PET-OMAD-S (machine-learned potential) gives SiSn (space group P63mc) (at 2 GPa) an average volume per atom of 26.0 Å^3/atom.
PBEsol predicts that the Ta-Ru compound TaRu (space group P4/mmm) (started as P4/mmm) has an average volume per atom of 15.5 Å^3/atom. Experimentally, it has a volume of 15.37 Å³/atom (diffraction).
PET-OMat-S (machine-learned potential) predicts that Pb2SSe (space group R-3m) has an average volume per atom of 28.5 Å^3/atom.
PET-OMat-S (machine-learned potential) gives TaMo2N3 (tantalum molybdenum nitride) (space group P-3m1) an average volume per atom of 10.4 Å^3/atom.
PET-OMAD-S (machine-learned potential) gives the Ni-Cu-Al compound NiCuAl (space group P3m1) an average volume per atom of 12.1 Å^3/atom.
r2SCAN gives Cu2Sc3GaO8 (copper scandium gallium oxide) (space group R-3m) (-1.5% biaxial strain in the (11-20) plane) an average volume per atom of 11.3 Å^3/atom.
MEAM (force field) gives the Mn-Co-Ni compound MnCo2Ni (space group Pmma) (+2% uniaxial strain along [010]) an average volume per atom of 11.3 Å^3/atom.
LDA predicts that In2GaP3 (indium gallium phosphide) (space group Imm2) (-0.75% uniaxial strain along [100]) has an average volume per atom of 22.9 Å^3/atom.
PBE+D3(BJ) gives W4Se5Te3 (space group P3m1) (-1.5% uniaxial strain along [1-100]) an average volume per atom of 21.2 Å^3/atom.
PBE+D3(BJ) gives cubic cesium lead tribromide (+3% uniaxial strain along [110]) an average volume per atom of 42.3 Å^3/atom. In the lab, unstrained CsPbBr3 (Pm-3m) shows a volume of 40.45 Å³/atom (diffraction).
PBE gives titanium (space group Im-3m) an average volume per atom of 17.3 Å^3/atom. Experimentally, Ti (Im-3m) has a volume of 17.68 Å³/atom (298 K, diffraction).
revPBE predicts that the Li-Cd compound Li3Cd (space group Fm-3m) has an average volume per atom of 19.2 Å^3/atom.
PET-MAD-S 1.6 (machine-learned potential) predicts that CdF2 (space group P6222) has an average volume per atom of 31.4 Å^3/atom. In the lab, CdF2 (Fm-3m) shows a volume of 13.03 Å³/atom (diffraction).
PET-OMat-S (machine-learned potential) gives SnGe3S4 (space group C2/m) (-1% biaxial strain in the (001) plane) an average volume per atom of 21.2 Å^3/atom.
GFN1-xTB (tight binding) gives Sn7Si5 (tin silicide) (space group P3m1) (-3% biaxial strain in the (0001) plane) an average volume per atom of 27.6 Å^3/atom.
revTPSS predicts that CsCl-type SiRu (space group Pm-3m) has an average volume per atom of 12.4 Å^3/atom.